pyrite-type NiS2 [Pa-3] by revPBE -> elastic constant C33 139 GPa, elastic constant C44 54.3 GPa, elastic constant C66 54.3 GPa
rutile GeO2 by PBE+D3, Reuss's bound, as under hydrostatic pressure -> bulk modulus 210 GPa [experiment: bulk modulus 259 GPa (tetragonal)]
K4Ge(P2S6)2 [C2/c] by DFT (PBEsol) -> calculated band gap 2.04 eV [experiment: K4Ge(P2S6)2 (monoclinic): band gap 3.0 eV (single crystal)]
ZrGeTe4 [Cmc21], on the r2SCAN+rVV10 structure by LC-ωPBE -> calculated least direct gap 4.76 eV
Ba2CuTeO6 [C2/m] by DFT (PBE) (remark: it relaxed far from the starting structure) -> lattice constant a 10.751 Å, lattice constant b 5.717 Å, lattice constant c 10.233 Å, cell angle β 105.67 degrees
TiOCl [Pmmn] by optB86b-vdW -> elastic constant C33 29.9 GPa, elastic constant C44 16.3 GPa, elastic constant C66 44.6 GPa
Ba2YCu4O8 (Y124) by r²SCAN+D4 -> volume 13.3 Å³ per atom [experiment: volume 13.47 Å³/atom (diffraction)]
gaspéite (NiCO3) by hybrid DFT (HSE06) -> spin moment of Ni 1.74 μB [experiment: ordered moment 1.9 μB (for Ni, at 4.5 K, by neutron diffraction, on a powder)]
CsYZnSe3 [Cmcm], on the r2SCAN+rVV10 structure by G₀W₀@r²SCAN -> calculated least direct gap 3.82 eV [experiment: optical gap 2.29 eV (orthorhombic, (001) face)]
CaI2 [P-3m1], on the r2SCAN+rVV10 structure by G₀W₀@r²SCAN -> calculated least direct gap 6.67 eV
LiV3O8 [P21/m] by DFT (PBE) (remark: without LO-TO splitting) -> highest zone-center phonon frequency 1024 cm⁻¹
KOs2O6 [Fd-3m] by DFT (PBE) -> net magnetic moment 0.00 μB per atom
CaF2 [Fm-3m] by DFT-LDA -> lattice constant a 5.326 Å [experiment: a = 5.46 Å (cubic)]
carlinite (Tl2S) by SCAN -> volume 30.1 Å³ per atom [experiment: volume 28.71 Å³/atom (diffraction)]
Ba6Al4(B6O13)(B6O14)(BO3)2 [P-1] by PBE0 -> volume 12.6 Å³ per atom [experiment: volume 12.44 Å³/atom (290 K, diffraction)]
MnB4 [P21/c] by RPBE -> bulk modulus 263 GPa [experiment: bulk modulus 254 GPa (monoclinic, Peierls-distorted, synchrotron powder X-ray diffraction in diamond anvil cell)]